First-principles data

DFT (PBE) gives Li2Pt (space group Fm-3m) a net magnetic moment of 0.0 μB per atom. HSE06 hybrid DFT predicts that KB2PO6 (space group Ama2) has a theoretical band gap of 8.2 eV. r2SCAN meta-GGA predicts that Mg2(SO4)(TeO3) (space group P1) has an energy above competing phases of 52 meV/atom. G0W0@r2SCAN predicts that lithium orthotantalate (Li3TaO4) (space group P2/c) (start: r²SCAN) has a least direct gap by G0W0 from r2SCAN of 7.08 eV and an excess of the least direct gap over the band gap by G0W0 from r2SCAN of 0.08 eV. As measured, Li3TaO4 (alloy, Fm-3m) has a smallest direct gap of 4.95 eV (diffuse reflectance). r2SCAN meta-GGA gives Lu2Ni3 (space group Cmce) a formation energy of -0.4 eV per atom. r2SCAN+rVV10 predicts that Fe3Se4Br (space group Pmn21) has a net magnetic moment of 0.0 μB per atom. r2SCAN+rVV10 gives CsInBr3 (space group P21/c) a volume of 37 Å³ per atom. r2SCAN meta-GGA predicts that CaZnSn (space group P63mc) has a shear modulus of 41 GPa and a Young's modulus of 98 GPa. r2SCAN meta-GGA predicts that Ho3Mg3PtIn2 (space group P-62m) (element: H) has a mean binding energy of the H that fills it of 0.38 eV. PBEsol, harmonic gives TlBa2SbO6 (space group Fm-3m) a lowest optical phonon at Γ (negative if imaginary) by PBEsol of -138 cm⁻¹, a highest phonon at Γ without the LO shift by PBEsol of 714 cm⁻¹, a lowest phonon among the waves that double the cell (negative if imaginary) by PBEsol of -116 cm⁻¹, a most imaginary phonon (negative, or 0 if there is none) by PBEsol of -138 cm⁻¹, a top of the phonon spectrum by PBEsol of 722 cm⁻¹ and a frequency of the octahedra's tilt (negative if imaginary) by PBEsol of -138 cm⁻¹. r2SCAN+rVV10 gives zavaritskite (bismuth oxyfluoride) a volume of 14 Å³ per atom. Experiment gives it a volume of 14.57 Å³/atom (diffraction). vdW-DF-cx predicts that zinc phosphorus triselenide (Zn2P2Se6) (space group R-3) has a formation energy of -0.3 eV per atom.